DFT results

* ZnCd3S2Te2 in R3m, rhombohedral: SCAN calculated lowest direct band-gap energy E_dir 0.374 eV
* AlNaSiSe4 in I-4, tetragonal: PBEsol (remark: without LO-TO splitting) maximum zone-center phonon frequency (no LO-TO splitting) 415 cm^-1
* V-Rh-Ni compound VRh2Ni in P4/mmm, tetragonal: PBEsol wavenumber of the lowest-lying optical phonon at the Brillouin zone centre (negative if imaginary) 135.5 cm^-1
* Al2In2P3As in P-4m2, tetragonal, uniaxial [110] strain of -1.5%: PBEsol calculated lowest direct band-gap energy E_dir 1.052 eV
* lanthanum zirconium boride LaZrB4 in P6/mmm, hexagonal: LDA elastic tensor component C33 408.3 GPa, elastic tensor component C44 180.8 GPa, ν (Hill average) 0.146, longitudinal wave velocity of the polycrystalline aggregate 8.010 km/s, v_t (polycrystal) 5.157 km/s, Debye temperature from elastic constants 749.2 K
* ZnK2MgH5F in I4mm, tetragonal: PBEsol (remark: doubtful: the cell and its end members may not have kept one structure) mixing energy relative to MgK2ZnF6 and MgK2ZnH6 in the Fm-3m structure -8.971 meV per atom
* Ti-Fe-Zn-Cd compound Ti8Fe2ZnCd in I4/mmm, tetragonal, +1.5% [001] uniaxial strain, lateral dimensions fixed: r²SCAN+rVV10 D(E) averaged from about 0.4 eV below to about 0.4 eV above E_F 0.712 states/eV per atom, strain energy 1.918 meV per atom, σ (uniaxial, tension positive) 2.461 GPa
* Cs3Li3Sb2 in R-3m: HSE06 ρ 3.446 g/cm^3, mean NN distance 3.171 Å, cell parameter a 6.786 Å, c-axis lattice parameter 24.03 Å, Sb-site bond length averaged over the 3 nearest neighbours 2.682 Å
* anatase titanium(IV) oxide, -1.6% (001) biaxial strain: GFN1-xTB (tight binding) volume 10.1 Å3/atom; vs measured: unstrained TiO2 (I41/amd): volume = 11.37 Å³/atom (298 K, diffraction)
* Nb-V-Ni compound NbV3Ni8 in Immm, orthorhombic: PET-OMat-S (machine-learned potential) (remark: doubtful: the cell and its end members may not have kept one structure) mixing energy relative to NbNi2 and VNi2 in the I4/mmm structure 14.05 meV per atom
* indium aluminum antimonide InAl3Sb4 in P3m1, trigonal: HSE06 calculated lowest direct band-gap energy E_dir 1.183 eV
* VCu3S3Se in R3m, rhombohedral, uniaxial [11-20] strain of +1.5%: AM05+U calculated energy gap 1.26 eV